DFT results

Q: What does DFT (PBEsol) give for alpha-ZrSi (Pnma, no. 62)?
A: The density is 5.722 g/cc, the mean nearest-neighbour (NN) spacing is 2.588 Å, the a is 6.949 Å, the cell length b is 3.773 Å, the lattice parameter c is 5.281 Å and the ⟨d_NN⟩ (Zr site, 7-fold coordination) is 2.770 Å.
When ZrSi (Pnma) is measured, the density is 5.56 g/cm³ (B27 orthorhombic) and a = 6.968, b = 3.778, c = 5.291 Å (diffraction, on the paper's own axes).

Q: What does GW (G₀W₀@LDA) give for B1 SrS (at 6 GPa)?
A: The theoretical direct band gap is 4.271 eV.
In experiments on SrS (NaCl structure, Fm-3m) at ambient pressure, the smallest direct gap is 4.83 eV (2 K, at X).

Task: estimate the DFT (PBEsol) result for Y2C (R-3m) (+1.5% uniaxial strain along [0001]).
Answer: a 3.557 Å, lattice parameter c 18.54 Å, density 4.655 g/cc, mean nearest-neighbour (NN) spacing 2.453 Å, minimum distance from C to its nearest neighbors 2.453 Å and largest C–ligand distance in the first coordination shell 2.453 Å
Experimentally, unstrained Y2C (anti-CdCl2 type, R-3m) has a = 3.617, c = 17.96 Å.

Task: estimate the DFT (PBE) result for Mo ([001], [110] shear strain component = +4.5%).
Answer: theoretical band gap 0.00 eV
As measured, unstrained Mo (Im-3m) has a band gap of 0 eV (a metal, no gap).